First-principles data

We ran DFT-PBEsol on InP (P63mc) (on the lattice of InAs) and found that its incompressibility is 38 GPa. In the lab, unstrained InP (F-43m) shows a bulk modulus of 71 GPa (from measured elastic constants).
We ran DFT-r2SCAN on B2 PdMg and found that its incompressibility is 104 GPa.
When cubic Sr2GaSbO6 (Fm-3m) is calculated with DFT-PBEsol, the incompressibility is 164 GPa.
We ran DFT-r2SCAN on trigonal WSiC2 (P3m1) and found that its incompressibility is 245 GPa.
We ran PET-OMat-S (machine-learned potential) on trigonal InGaAl4As6 (P3m1) and found that its incompressibility is 62 GPa.
We ran DFT-r2SCAN on cubic NbN (Fm-3m) (cell parameters taken from HfN) and found that its incompressibility is 228 GPa. Measurements on unstrained NbN (Fm-3m) find a bulk modulus of 292 GPa (single crystal, from measured single-crystal elastic constants).
When Cs2FCl (R-3m) is calculated with DFT-PBE, the incompressibility is 16 GPa.
We ran GFN1-xTB (tight binding) on tetragonal Cu2HgBr4 (I-42m) and found that its incompressibility is 15 GPa.